Task: estimate the vdW-DF2 result for ZrVBr$_6$ (space group #162).
Answer: calculated E$_{gap}$ 0.68 eV

Q: What does DD-r2SCANH give for Li$_2$TeSeO$_6$F$_2$ (space group #8)?
A: The calculated E$_{gap}$ is 7.37 eV.

Task: estimate the HSE result for ZrTi2Pt3Si3 (space group P3m1) (+1% biaxial strain in the (0001) plane).
Answer: calculated E$_{gap}$ 1.69 eV

Q: What does HSE give for Y$_4$ZnGe$_3$ (space group #123)?
A: The calculated E$_{gap}$ is 0.00 eV.

Task: estimate the DFT-LDA result for copper(I) tetrachloroaluminate (CuAlCl$_4$) (space group #82).
Answer: calculated E$_{gap}$ 2.72 eV
In experiments on CuAlCl4 (P-42c), the optical gap is 4.3 eV (powder, diffuse reflectance edge).

Task: estimate the HSE result for AgInTe2 (space group I-42d).
Answer: calculated E$_{gap}$ 0.98 eV
As measured, it has a band gap of 0.96 eV.

Q: What does HSE give for Ba$_3$SrSSe$_3$ (space group #47)?
A: The calculated E$_{gap}$ is 2.89 eV.

Task: estimate the HSE03 result for Cu$_2$Sn$_3$ (space group #164).
Answer: calculated E$_{gap}$ 0.00 eV

Q: What does GGA-PBEsol give for AlBP2 (space group Pmn21)?
A: The calculated E$_{gap}$ is 0.38 eV.

Task: estimate the PBE0 result for Fr2NaScBr2Cl4 (space group I4/mmm) (on the lattice of Fr2AgScBr2Cl4).
Answer: calculated E$_{gap}$ 5.81 eV

Q: What does HSE give for HgSn$_2$Se$_2$Te (space group #156) (with the lattice vectors of PbSn$_2$Se$_2$Te) (remark: doubtful: a control may not isolate what it is meant to, or may not be quite as described)?
A: The calculated E$_{gap}$ is 0.42 eV.

Q: What does HSE give for Y6Zn3Al2Ga (space group Immm)?
A: The calculated E$_{gap}$ is 0.00 eV.